Calculated properties

According to hybrid DFT (HSE06), PdAuAgSn₂ intermetallic [P3m1] has a volume per atom of 20.7 Å³/atom.
When unstrained V2O5 (Pmmn) is measured, the volume is 12.91 Å³/atom (diffraction). At the PET-OMAD-S (machine-learned potential) level, alpha-V₂O₅ (+3% biaxial strain in the (100) plane) shows a volume per atom of 13.4 Å³/atom.
According to BLYP+U, Ti₄C₃O [Cmmm] has a volume per atom of 10.8 Å³/atom.
At the vdW-DF3-opt1 level, Zn₂AsN₃ [Cmc2₁] shows a volume per atom of 11.6 Å³/atom.
At the SOGGA11 level, GeSiC₂ [R3m] (-1% uniaxial strain along [0001]) shows a volume per atom of 11.4 Å³/atom.
According to PET-OMat-S (machine-learned potential), InGa₃As₄ (indium gallium arsenide) [Pmm2] has a volume per atom of 25.2 Å³/atom.
Experimentally, CaTi2O4 (Cmcm) has a volume of 10.87 Å³/atom (diffraction). At the GFN1-xTB (tight binding) level, CaTi₂O₄ (calcium titanium oxide) [Cmcm] shows a volume per atom of 7.5 Å³/atom.
According to DFT (PBEsol), HgZn₃S₄ (mercury zinc sulfide) [P4̄3m] has a volume per atom of 20.6 Å³/atom.
At the DFT (PBEsol) level, MgZnCdSe₃ (magnesium zinc cadmium selenide) [P2₁] shows a volume per atom of 25.4 Å³/atom.
At the EAM (force field) level, Zr₈Pt₂AgAu intermetallic [I4/mmm] (-1.6% biaxial strain in the (100) plane) shows a volume per atom of 21.1 Å³/atom.
At the DFT (r2SCAN) level, PdRuF₆ (palladium ruthenium fluoride) [R3̄] (-0.5% biaxial strain in the (0001) plane) shows a volume per atom of 12.9 Å³/atom.
According to DFT (r2SCAN), Mg₂Cd₃S₅ (magnesium cadmium sulfide) [Imm2] has a volume per atom of 24.3 Å³/atom.
According to MS-B86bl, In₂Al₃As₃P₂ [R3m] (at 4.5 GPa) has a volume per atom of 23.1 Å³/atom.
At the DFT (PBEsol) level, Hf₂MnPd intermetallic [Fm3̄m] shows a volume per atom of 16.4 Å³/atom.
According to DFT (LDA), AsPTe₃ [P2/m] has a volume per atom of 25.7 Å³/atom.
Experiment gives unstrained PdCu (Pm-3m) a volume of 13.34 Å³/atom (diffraction). At the SCAN level, β-PdCu (-1% biaxial strain in the (111) plane) shows a volume per atom of 12.9 Å³/atom.
At the DFT (r2SCAN) level, Hf₂TaRu intermetallic [P4/mmm] shows a volume per atom of 18.4 Å³/atom.
According to PBEsol+D3(BJ), Zn₂SnSiP₄ [I4̄] has a volume per atom of 19.9 Å³/atom.
According to DFT (r2SCAN), InGa₄As₂Sb₃ [R3m] (-1.5% uniaxial strain along [0001]) has a volume per atom of 27.3 Å³/atom.
According to PET-OMAD-S (machine-learned potential), BAl₂P₃ [Immm] has a volume per atom of 13.8 Å³/atom.
Measurements on SiC (6-layer polytype, P63mc) at ambient pressure find a volume of 10.36 Å³/atom (diffraction). According to DFT (r2SCAN), 6H-SiC [P6₃mc] (at 7.5 GPa) has a volume per atom of 10.0 Å³/atom.
According to hybrid DFT (HSE06), Zr₂WN₃ (zirconium tungsten nitride) [Immm] has a volume per atom of 11.2 Å³/atom.
According to DFT (PBEsol), RbSnScF₆ (rubidium tin scandium fluoride) [P1] has a volume per atom of 17.6 Å³/atom.
At the DFT (PBEsol) level, Na₃CrH₆ (sodium chromium hydride) [R3̄] shows a volume per atom of 11.1 Å³/atom.
According to DFT (PBEsol), InAl₃Sb₂As₂ [Cm] (-1.6% biaxial strain in the (010) plane) has a volume per atom of 26.6 Å³/atom.
According to DFT (PBEsol), In₈PAs₆Sb [R3m] has a volume per atom of 28.6 Å³/atom.
At the r²SCAN+SOC level, ScAuAg intermetallic [I4mm] (-2% uniaxial strain along [110]) shows a volume per atom of 18.1 Å³/atom.
According to DFT (r2SCAN), CaCoS₂O₈ [C2/m] has a volume per atom of 12.3 Å³/atom.
According to hybrid DFT (HSE06), Ti₆InSn intermetallic [P6̄m2] has a volume per atom of 17.7 Å³/atom.
According to DFT (r2SCAN), YCo₄Sn intermetallic [Cmmm] has a volume per atom of 15.8 Å³/atom.
As measured, unstrained GaN (P63mc) has a volume of 11.52 Å³/atom (diffraction). According to GFN1-xTB (tight binding), wurtzite GaN [P63mc] (+3% biaxial strain in the (11-20) plane) has a volume per atom of 13.5 Å³/atom.
According to mBEEF, Sr₂LaCu intermetallic [P4mm] has a volume per atom of 37.8 Å³/atom.